Calculations on Ba2FeTaO6 (No. 225) with r2SCAN (remark: not the ground state) yield an average volume per atom of 13.4 Å³/atom. Calculations on CaBi2S4 (No. 63) with HSE06 yield an average volume per atom of 25.1 Å³/atom. Experiment gives Al2Cu (I4/mcm) a volume of 14.96 Å³/atom (diffraction). Calculations on fluorite-type Al2Cu (No. 225) with LDA yield an average volume per atom of 15.2 Å³/atom. With HISS+SOC, we obtain for VPd2Au (No. 123) (ε_[100] = +1.5%, uniaxial) an average volume per atom of 15.1 Å³/atom. With LDA, we obtain for ScAgS2 (No. 156) an average volume per atom of 19.4 Å³/atom. Experimentally, unstrained YC2 (I4/mmm) has a volume of 13.95 Å³/atom (diffraction). Calculations on tetragonal YC2 (No. 139) ((001) plane strained biaxially by -2%) with rSCAN yield an average volume per atom of 13.3 Å³/atom. In experiments on BaCa2MgSi2O8 (P-3), the volume is 12.38 Å³/atom (diffraction). Calculations on BaCa2MgSi2O8 (P-3) with HSE06 yield an average volume per atom of 12.4 Å³/atom. With r2SCAN, we obtain for Ba3FeBi2O9 (P-3m1) (at 1.5 GPa) an average volume per atom of 14.7 Å³/atom. With PET-OMAD-S (machine-learned potential), we obtain for Mo2CoB2 (No. 71) ((001) plane strained biaxially by +0.5%) an average volume per atom of 10.1 Å³/atom. Calculations on Mg2AsSbO6 (R-3) with r2SCAN yield an average volume per atom of 11.7 Å³/atom. Measurements on unstrained Au3Cu (Pm-3m) find a volume of 15.58 Å³/atom (diffraction). Calculations on Au3Cu (Pm-3m) (-4.5% uniaxial strain along [111]) with PBEsol yield an average volume per atom of 15.6 Å³/atom. Calculations on MoAl2 (No. 63) with r2SCAN yield an average volume per atom of 15.0 Å³/atom. Calculations on VAl (No. 65) with PET-OMat-S (machine-learned potential) yield an average volume per atom of 14.3 Å³/atom. Calculations on Y4Te3S4 (No. 12) with PET-MAD-S 1.6 (machine-learned potential) yield an average volume per atom of 27.9 Å³/atom. Calculations on AlGaAs2O8 (I-4m2) with r2SCAN yield an average volume per atom of 10.1 Å³/atom. Calculations on Ga4P3As (No. 215) with SOGGA11 yield an average volume per atom of 20.9 Å³/atom. With HISS, we obtain for Li2PdGa (No. 216) an average volume per atom of 13.9 Å³/atom. Calculations on HgIn4Sb4S (No. 160) (ε_[1-100] = +2%, uniaxial) with r2SCAN yield an average volume per atom of 33.9 Å³/atom. With OFR2, we obtain for NaLiCdI4 (No. 10) an average volume per atom of 32.4 Å³/atom. With PBEsol, we obtain for CdHg3Te4 (No. 121) (under 1 GPa) an average volume per atom of 33.6 Å³/atom. Calculations on Ni4SnSiO8 (No. 216) (under 4 GPa) with SevenNet-l3i5 (machine-learned potential) yield an average volume per atom of 10.2 Å³/atom. Calculations on MnSb2 (Pnnm) with PET-OMat-S (machine-learned potential) yield an average volume per atom of 20.9 Å³/atom. Calculations on In3Al2P2Bi3 (No. 160) with MACE-MPA-0 (machine-learned potential) yield an average volume per atom of 31.0 Å³/atom. Calculations on MgZn7O8 (No. 156) ((0001) plane strained biaxially by +1.5%) with r2SCAN yield an average volume per atom of 12.0 Å³/atom.